DFT results

NaMn3Br8 (C2/m)
functional: DFT (r2SCAN)
Curie point temperature: 64 K
Weiss temperature θ<sub>W</sub>: 73 K
spin-wave exchange stiffness D: 56 meV Å²
exchange stiffness constant A<sub>ex</sub>: 0.97 pJ/m

Ti<sub>3</sub>Fe<sub>2</sub>Ga<sub>3</sub> (P-62m)
functional: DFT (r2SCAN)
Curie point temperature: 505 K
mean-field critical temperature: 733 K
Weiss temperature θ<sub>W</sub>: 733 K
bandwidth of spin-wave excitations: 330 meV

La<sub>2</sub>Ni<sub>9</sub>Al (Cmmm)
functional: DFT (r2SCAN)
Curie point temperature: 126 K
mean-field critical temperature: 172 K
Weiss temperature θ<sub>W</sub>: 172 K

EuPdIn<sub>2</sub> (Cmcm)
functional: r2SCAN+U
Curie point temperature: 25 K
mean-field critical temperature: 35 K
Weiss temperature θ<sub>W</sub>: 35 K
bandwidth of spin-wave excitations: 5.2 meV

Y<sub>6</sub>MoSb<sub>2</sub> (P-62m)
functional: DFT (r2SCAN)
Curie point temperature: 76 K
mean-field critical temperature: 101 K
Weiss temperature θ<sub>W</sub>: 101 K

La<sub>2</sub>MgIrO<sub>6</sub> (R-3)
functional: DFT (r2SCAN)
Curie point temperature: 40 K
mean-field critical temperature: 52 K
Weiss temperature θ<sub>W</sub>: 52 K
bandwidth of spin-wave excitations: 44 meV
spin-wave exchange stiffness D: 126 meV Å²
exchange stiffness constant A<sub>ex</sub>: 0.41 pJ/m
measured: La2MgIrO6 (P21/c): Curie-Weiss temperature -19 K (from the magnetic susceptibility, on a polycrystal)

Sr<sub>3</sub>Mn<sub>2</sub>RuO<sub>9</sub> (P-3m1)
functional: DFT (r2SCAN)
Curie point temperature: 449 K
mean-field critical temperature: 564 K
Weiss temperature θ<sub>W</sub>: 120 K
bandwidth of spin-wave excitations: 151 meV
spin-wave exchange stiffness D: 811 meV Å²
exchange stiffness constant A<sub>ex</sub>: 7.4 pJ/m

Eu<sub>2</sub>MgH<sub>6</sub> (P-3m1)
functional: r2SCAN+U
Curie point temperature: 52 K
mean-field critical temperature: 69 K
Weiss temperature θ<sub>W</sub>: 69 K
bandwidth of spin-wave excitations: 8.3 meV
spin-wave exchange stiffness D: 13 meV Å²
exchange stiffness constant A<sub>ex</sub>: 0.71 pJ/m
measured: Curie temperature 31.6 K

Mo3Cr (Fm-3m)
functional: DFT (r2SCAN)
Curie point temperature: 538 K
mean-field critical temperature: 555 K
Weiss temperature θ<sub>W</sub>: 555 K
bandwidth of spin-wave excitations: 299 meV

Hf<sub>4</sub>Co<sub>7</sub>Si<sub>6</sub> (Im-3m)
functional: DFT (r2SCAN)
Curie point temperature: 32 K
mean-field critical temperature: 35 K
Weiss temperature θ<sub>W</sub>: 35 K
bandwidth of spin-wave excitations: 25 meV

IrPd<sub>5</sub> (Cmmm)
functional: DFT (r2SCAN)
Curie point temperature: 99 K
mean-field critical temperature: 138 K
Weiss temperature θ<sub>W</sub>: 83 K

Ba<sub>2</sub>CaRuO<sub>6</sub> (Fm-3m)
functional: DFT (r2SCAN)
Curie point temperature: 85 K